Within GW (G0W0@PBE), tetragonal PTO (+1% (001) biaxial strain) is found to have a calculated lowest direct bandgap of 3.715 eV. Within r2SCAN, ordered Mo0.5W0.5S2 (space group P-6m2, hexagonal) is found to have a calculated lowest direct bandgap of 1.621 eV. In experiments on Mo0.5W0.5S2 (alloy, P63/mmc), the smallest direct gap is 1.85 eV (photoluminescence). Within HSE06, ordered KCl0.5Br0.5 (space group C2/m, monoclinic) (under +2.25% shear between [100] and [010]) is found to have a calculated lowest direct bandgap of 5.840 eV. AlAs6Ga3In2 (space group Cm, monoclinic) (+1.5% (001) biaxial strain) was studied in HSE06, where its calculated lowest direct bandgap equals 0.846 eV. Within PBEsol, MgZnO2 (space group R3m) (at 6 GPa) is found to have a calculated lowest direct bandgap of 1.480 eV. Experiment gives MgZnO2 (alloy, P63mc) a band gap of 4.5 eV (film). PbTe3Zr (space group P4mm, tetragonal) was studied in PBEsol (remark: doubtful: the gap is so narrow that the bands may be crossed or inverted), where its calculated lowest direct bandgap equals 0.511 eV. Within r²SCAN+D3(BJ), ordered MoSSe0.25Te0.75 (space group Pm, monoclinic) is found to have a calculated lowest direct bandgap of 1.172 eV. Within PBE, cuprous bromide (space group Pa-3, cubic) is found to have a calculated lowest direct bandgap of 0.191 eV. Experimentally, CuBr (F-43m) has a band gap of 3.0 eV (approximate). ScGaO3 (space group P63/mmc) (+2.4% biaxial strain in the (11-20) plane, other dimensions held) was studied in LAK, where its calculated lowest direct bandgap equals 3.582 eV. ScTaO4 (space group P-4m2) was studied in GW (G0W0@PBE), where its calculated lowest direct bandgap equals 4.214 eV. Within PBE0, antiperovskite Ca3OSn is found to have a calculated lowest direct bandgap of 0.785 eV. defect chalcopyrite HgGa2S4 (space group I-4) was studied in HSE06@PBE, where its calculated lowest direct bandgap equals 2.625 eV. In the lab, HgGa2S4 (I-4) shows a smallest direct gap of 2.84 eV. Within HSE06@PBE, tetragonal silver(I) iodide is found to have a calculated lowest direct bandgap of 2.188 eV. When AgI (wurtzite, P63mc) is measured, the band gap is 2.8 eV (300 K). Within r2SCAN, rock-salt SrTe (space group Fm-3m) is found to have a calculated lowest direct bandgap of 2.924 eV. Experiment gives it a smallest direct gap of 3.6 eV (optical spectroscopy). cesium lead triiodide (space group I4/mcm, tetragonal) (+3.6% uniaxial deformation along [100]) was studied in HSE06@PBE, where its calculated lowest direct bandgap equals 1.874 eV. Within PBEsol, AlBGaN3 (space group P3m1, trigonal) is found to have a calculated lowest direct bandgap of 3.208 eV. Ge2HfTiO6 (space group I4mm) was studied in r2SCAN, where its calculated lowest direct bandgap equals 3.083 eV. A sheet of zinc dichloride was studied in PBEsol, where its calculated lowest direct bandgap equals 4.635 eV. AlGa2N3 (space group P3m1, trigonal) was studied in HSE06@PBE, where its calculated lowest direct bandgap equals 3.839 eV. As measured, AlGa2N3 (alloy, P63mc) has a band gap of 4.09 eV (film, photoluminescence peak). wurtzite zinc sulphide (space group P63mc, hexagonal) (-0.5% uniaxial deformation along [0001]) was studied in HSE06@PBE, where its calculated lowest direct bandgap equals 3.246 eV. In experiments on unstrained ZnS (2H, P63mc), the band gap is 3.91 eV (2 K, gap at Gamma). Within LDA, AlAsIn2P2 (space group Imm2, orthorhombic) (in the In2GaP2As lattice) is found to have a calculated lowest direct bandgap of 1.044 eV. Within PBE, O6Pb2SnTi (space group P4/mmm, tetragonal) is found to have a calculated lowest direct bandgap of 1.909 eV. Within HSE06, hexagonal germania is found to have a calculated lowest direct bandgap of 5.351 eV. In the lab, it shows a band gap of 6.6 eV (hexagonal, quartz type). rhombohedral LaAlO3 (space group R-3c) was studied in HSE06, where its calculated lowest direct bandgap equals 5.586 eV. In the lab, it shows a band gap of 5.6 eV (single crystal, optical measurement). Within GW (G0W0@PBE), ordered Hf0.5Zr0.5S1.5Se0.5 (space group P3m1, trigonal) (-1% uniaxial deformation along [0001]) is found to have a calculated lowest direct bandgap of 2.064 eV. Cu2InAlO4 (space group P-3m1) (+3% biaxial strain in the (10-10) plane) was studied in GW (G0W0@PBEsol), where its calculated lowest direct bandgap equals 2.246 eV. A sheet of ordered MoS1.5Se0.5 (+0.5% equibiaxial in-plane strain) was studied in GFN1-xTB (tight binding), where its calculated lowest direct bandgap equals 1.340 eV. Within rVV10, S2Se2SnTi (space group P3m1, trigonal) (-0.5% (0001) biaxial strain) (remark: doubtful: the gap is so narrow that the bands may be crossed or inverted) is found to have a calculated lowest direct bandgap of 0.279 eV. Within TPSS, ScAlIn2O6 (space group R3) is found to have a calculated lowest direct bandgap of 2.705 eV. GeSc2SeTe3 (space group Imm2) was studied in LDA (remark: doubtful: the gap is so narrow that the bands may be crossed or inverted), where its calculated lowest direct bandgap equals 0.089 eV. ordered Ge0.2Si0.8C (space group Cm, monoclinic) (under an applied pressure of 12 GPa) was studied in HSE06@PBE, where its calculated lowest direct bandgap equals 2.911 eV. In3AlN4 (space group P3m1) was studied in PBEsol, where its calculated lowest direct bandgap equals 0.224 eV.